DFT results

beta′-CuZn | DFT (PBEsol) | volume per atom: 12.3 Å^3/atom; vs expt.: volume = 12.77 Å³/atom (diffraction)
Sr4Se3O (Pm-3m, #221) | DFT (PBEsol) | volume per atom: 27.3 Å^3/atom
ordered Mg0.75Zn0.25O (Pm-3m, #221) | DFT (PBEsol) | volume per atom: 9.4 Å^3/atom
Cu-Al compound CuAl3 (Pm-3m, #221) | PET-OMAD-S (machine-learned potential) | volume per atom: 14.7 Å^3/atom